DFT results

| formula | symmetry | system | theory | remark | result | observed |
|---|---|---|---|---|---|---|
| chalcopyrite MgSiN2 | I-42d, no. 122 | +2.25% isotropic strain within the (001) plane | DFT-PBE | - | atomic volume 10.9 A^3/atom | - |
| Ni3Pd3GeSi2 | P-6, no. 174 | +2.4% isotropic strain within the (0001) plane | PET-OMat-S (machine-learned potential) | - | atomic volume 13.2 A^3/atom | - |
| Al2MoTi | P4/mmm, no. 123 | - | DFT-PBE | - | ρ0 × λ (∥ c) 10.13 10⁻¹⁶ Ω m² | - |
| Ni6SbTe2 | I4mm | - | DFT (LDA) | - | unit cell dimension a 3.733 Å; unit-cell parameter c 18.67 Å; volumetric mass density 9.306 g cm⁻³; average nearest-neighbor distance 2.500 Å; shortest center-to-vertex distance in the Te coordination polyhedron 2.450 Å; longest Te–neighbour distance in the first coordination sphere 2.641 Å | - |
| LiKTe | P4/nmm, no. 129 | +3% isotropic strain within the (001) plane | DFT (LDA) | - | atomic volume 28.3 A^3/atom | unstrained LiKTe (P4/nmm): volume 30.12 Å³/atom (diffraction) |
| HfSi5C3Ge3 | P3m1, no. 156 | - | MACE-MPA-0 (machine-learned potential) | - | enthalpy of formation 0.07 eV per atom | - |
| SnSi3O8 | Immm | - | MACE-MPA-0+D3(BJ) (machine-learned potential) | - | lowest zone-center optical phonon frequency (negative if imaginary) 131.8 cm^-1 | - |
| AgBiO3 | R-3 | +3.6% uniaxial strain along [0001] | DFT-PBEsol | - | atomic volume 14.7 A^3/atom | unstrained AgBiO3 (R-3): volume 14.81 Å³/atom (diffraction) |
| Sn2S3Se | Pmc21, no. 26 | uniaxial strain ∥ [010]: -1.2% | DFT (LDA) | doubtful | hole effective mass mh* harmonically averaged over directions 0.918 mₑ | - |
| Li2Ba | P6/mmm, no. 191 | - | DFT (r2SCAN) | - | mean density of states in a window of roughly ±0.2 eV centred on EF 0.674 states/eV per atom; ⟨vF⟩ 4.783 10⁵ m/s | - |
| V2CdO6 | C2/m, no. 12 | - | DFT-PBE | - | atomic volume 15.1 A^3/atom | - |
| Nb2Ta2Si3Ge | Pm, no. 6 | -0.75% isotropic strain within the (001) plane | DFT-PBEsol | - | longest Ta–neighbour distance in the first coordination sphere 3.204 Å; ε⊥ (normal to the (001) plane) 0.885 % | - |
| SnFeBa2O6 | Pmmm, no. 47 | - | DFT-PBEsol | - | magnetic moment per atom 0.37 μ_B/atom | - |
| TiSiO4 | Cmmm | - | PBEsol+U | - | calculated minimum vertical band gap 1.354 eV | - |
| Zn4MgO5 | Cm, no. 8 | -3.6% equibiaxial strain in (100), other strain components zero | DFT-PBE | - | electron effective mass m* 0.21 mₑ | - |
| SnSi2C3 | Cm | - | WC | - | electron effective mass m* 0.30 mₑ | - |